DFT results

1. BaC₂ (barium carbide) [C2/m, monoclinic]: HSE06 computed band gap 3.39 eV
2. MoCr2AlC2 [P63/mmc]: r²SCAN polycrystalline transverse sound velocity 4.313 km/s, Debye temperature from elastic wave velocities 629.3 K
3. Mn₄Ni [I4/m, tetragonal]: SevenNet-l3i5 (machine-learned potential) mean atomic volume 11.0 Å3/atom
4. PbMgSe₂ [Pmmn, orthorhombic], +1.5% shear strain between [010] and [100]: r2SCAN+rVV10 average nearest-neighbour interatomic distance 2.679 Å, minimum distance from Mg to its nearest neighbors 2.566 Å, maximum first-shell bond length around magnesium 2.591 Å
5. CsLi3Ta4Se12 [Im-3]: r²SCAN threshold energy for strong absorption (10 per micrometer) 0.177 eV, reflectance R at λ = 589 nm 51.27 %, real part of the complex refractive index at 589 nm 3.313, imaginary refractive index (589 nm) 2.932, real part of the complex refractive index at 193 nm 2.156, imaginary refractive index (193 nm) 1.096
6. C₁₄H₄Te₁₂ [P2₁, monoclinic]: rev-vdW-DF2 computed minimum direct energy gap 0.654 eV
7. Mg3SSe2 [Immm]: SevenNet-l3i5 (machine-learned potential) ΔEf -1.27 eV/atom
8. ZrRhPdCo [Pmmm]: r²SCAN mean atomic volume 15.1 Å3/atom
9. Rh₃IrAl₄ [P4/mmm, tetragonal], +1% biaxial strain in the (110) plane: HSE06 N(E) within ~0.2 eV of EF 0.164 states/eV per atom, energy difference ΔE with respect to the unstrained lattice 3.459 meV per atom, mean in-plane stress (negative in compression) 4.095 GPa
10. AmCl₃ (americium(III) chloride) [P6₃/m, hexagonal]: PBEsol elastic modulus C44 29.57 GPa, largest atomic spin magnetic moment 5.794 μB, ν (Hill average) 0.270, aggregate compressional wave velocity VP 3.312 km/s, polycrystalline transverse sound velocity 1.859 km/s, Debye temperature from elastic wave velocities 213.5 K
11. AgGaO₂ (silver gallium oxide) [Pna2₁, orthorhombic]: LDA (remark: doubtful: the gap is so narrow that the bands may be inverted) reciprocal of the direction-averaged inverse hole effective mass 4.375 m0
12. Sn₂Cd₂SeTe₃ [Cmmm, orthorhombic]: HSE06 computed band gap 0.00 eV
13. Ge₇C [Pm, monoclinic]: PBEsol N(E) within ~0.2 eV of EF 0.130 states/eV per atom
14. PtInPb [P4/nmm]: r2SCAN-L N(E) within ~0.2 eV of EF 0.367 states/eV per atom
15. Rb₃TaTe₄ [I4̄3m, cubic], +1.2% biaxial strain in the (001) plane: r²SCAN reciprocal of the direction-averaged inverse hole effective mass 0.892 m0, energy difference ΔE with respect to the unstrained lattice 1.057 meV per atom, mean in-plane stress (negative in compression) 0.332 GPa
16. Al₄N₃P [Amm2, orthorhombic]: vdW-DF2 B0 132 GPa
17. L10 AuCu [P4/mmm], -3% biaxial strain in the (100) plane: r2SCAN+SOC N(E) within ~0.2 eV of EF 0.259 states/eV per atom, average Fermi velocity 11.63 10⁵ m/s, mean in-plane stress (negative in compression) -1.147 GPa
18. C₇H₈N₄S [P2₁, monoclinic]: HSE06+D3 mean atomic volume 10.2 Å3/atom; vs lab value: volume 10.49 Å³/atom (296 K, diffraction)
19. Pt3Ni3Ge4 [Cm], at 10 GPa: MACE-MPA-0 (machine-learned potential) mean atomic volume 14.1 Å3/atom
20. Mn₂CoIn [F4̄3m, cubic], +1.2% biaxial strain in the (001) plane: PET-OMat-S (machine-learned potential) mean atomic volume 14.5 Å3/atom
21. Nb₂Pb [I4/mmm, tetragonal]: PBEsol N(E) within ~0.2 eV of EF 0.470 states/eV per atom, average Fermi velocity 4.505 10⁵ m/s, GH 78.27 GPa, Young's modulus (Voigt–Reuss–Hill average) 200.6 GPa, elastic modulus C11 239.2 GPa, elastic modulus C12 121.7 GPa
22. TiCo₇ [P6̄m2, hexagonal]: vdW-DF2 (remark: doubtful) N(E) within ~0.2 eV of EF 1.077 states/eV per atom, spin polarization P close to the Fermi level -62.70 %, largest atomic spin magnetic moment 1.514 μB
23. TiRu₄In [F4̄3m, cubic]: PBEsol lowest Γ-point phonon frequency excluding acoustic modes (imaginary reported as negative) -27.73 1/cm
24. Ta₃CoNi₂Si₃ [P3m1, trigonal]: PBEsol (remark: doubtful: the average over energy may be far from the value at the Fermi level itself, and can even change the other way) N(E) within ~0.2 eV of EF 0.544 states/eV per atom